SevenNet-l3i5 (machine-learned potential) predicts that Mg3Sc2O6 [R3m] has a V/N of 12 Å3/atom.
r²SCAN predicts that Ga₇P₂As₃Sb₂ [Cm, no. 8] (at 2 GPa) has a V/N of 23 Å3/atom.
PBEsol predicts that PdNi2AgIn2 [Cmmm] has a V/N of 17 Å3/atom.
BEEF-vdW gives ordered Hf₀.₅Zr₀.₅Se₁.₇₅Te₀.₂₅ [Pm, no. 6] (+0.75% uniaxial strain along [100]) a V/N of 29 Å3/atom.
r²SCAN gives ordered MgPbS₀.₅Se₁.₅ [P3m1, no. 156] a V/N of 31 Å3/atom.
PET-OMAD-S (machine-learned potential) gives K4NaLiB2P4 [Cm] (at 1 GPa) a V/N of 24 Å3/atom.
PBEsol predicts that Ti5Mo [Amm2] has a V/N of 16 Å3/atom.
HSE06 predicts that ordered HgPbS₀.₅Se₁.₅ [P3m1, no. 156] has a V/N of 33 Å3/atom.
r2SCAN+rVV10 gives Sc₂InSe [P6₃/mmc, no. 194] a V/N of 22 Å3/atom.
N12 predicts that WMnFeGa [P4̄3m, no. 215] has a V/N of 12 Å3/atom.
rev-vdW-DF2 predicts that Sr₂CaI₆ [C2/m, no. 12] has a V/N of 44 Å3/atom.
PBEsol predicts that K₂Se₅ [C2/m, no. 12] (at 2 GPa) has a V/N of 26 Å3/atom.
MACE-MPA-0 (machine-learned potential) predicts that PtCoSn [C2/m, no. 12] has a V/N of 16 Å3/atom.
r²SCAN predicts that Pb₂CGe [R3m, no. 160] (+1.5% uniaxial strain along [0001]) has a V/N of 25 Å3/atom.
In experiments on PdZn (P4/mmm), the volume is 14.06 Å³/atom (diffraction). SCAN+rVV10 predicts that PdZn [Pmmn, no. 59] has a V/N of 14 Å3/atom.
r²SCAN gives La4PTe3 [I4/mmm] a V/N of 33 Å3/atom.
In the lab, CaZrO3 (Pm-3m) shows a volume of 12.99 Å³/atom (diffraction). rigid-ion Morse (force field) predicts that CaZrO₃ [P4/mbm, no. 127] has a V/N of 13 Å3/atom.
PBEsol gives TaFe₃ [Fm3̄m, no. 225] a V/N of 12 Å3/atom.
r²SCAN predicts that Ni6BBi2 [Fm-3m] has a V/N of 13 Å3/atom.
Measurements on ScGa3 (Pm-3m) find a volume of 17.17 Å³/atom (diffraction). HISS predicts that L12 ScGa₃ has a V/N of 17 Å3/atom.
In the lab, In2Si2O7 (C2/m) shows a volume of 11.89 Å³/atom (300 K, diffraction). PBEsol gives In₂Si₂O₇ [Fd3̄m, no. 227] a V/N of 10 Å3/atom.
r²SCAN gives BaSb₃ [P2₁/c, no. 14] (at 4 GPa) (remark: doubtful: the cell's symmetry or starting geometry may have kept it from a lower structure) a V/N of 31 Å3/atom.
r²SCAN predicts that LaAlTiO₅ [C2/c, no. 15] (+3% biaxial strain in the (001) plane) has a V/N of 13 Å3/atom.
PET-OMAD-S (machine-learned potential) gives NbVRu₄Zn₂ [P4/mmm, no. 123] (+0.5% uniaxial strain along [110]) a V/N of 14 Å3/atom.
HSE06+D3 predicts that COSe [R3m] (+3% biaxial strain in the (10-10) plane) has a V/N of 27 Å3/atom.
SevenNet-l3i5 (machine-learned potential) predicts that AgCu₃Al₃ [R3m, no. 160] has a V/N of 14 Å3/atom.
HSE06 gives Sc₃ZnC [Cmcm, no. 63] a V/N of 18 Å3/atom.
rVV10 gives ordered PtS₁.₅Te₀.₅ [P3m1, no. 156] a V/N of 21 Å3/atom.
PET-OMat-S (machine-learned potential) gives Ni₂SnSb [P6̄m2, no. 187] (+1.5% biaxial strain in the (11-20) plane) a V/N of 18 Å3/atom.
LAK predicts that AgAlSiTe₄ [I4̄, no. 82] (+0.8% uniaxial strain along [001]) has a V/N of 33 Å3/atom.
When unstrained GeF4 (I-43m) is measured, the volume is 16.50 Å³/atom (diffraction). PET-OMAD-S+D3(BJ) (machine-learned potential) gives GeF₄ [C2/c, no. 15] (+1% biaxial strain in the (010) plane) a V/N of 15 Å3/atom.
Measurements on CaAu2 (Imma) find a volume of 21.88 Å³/atom (diffraction). PET-OMat-S (machine-learned potential) gives CaAu₂ [P6/mmm, no. 191] a V/N of 23 Å3/atom.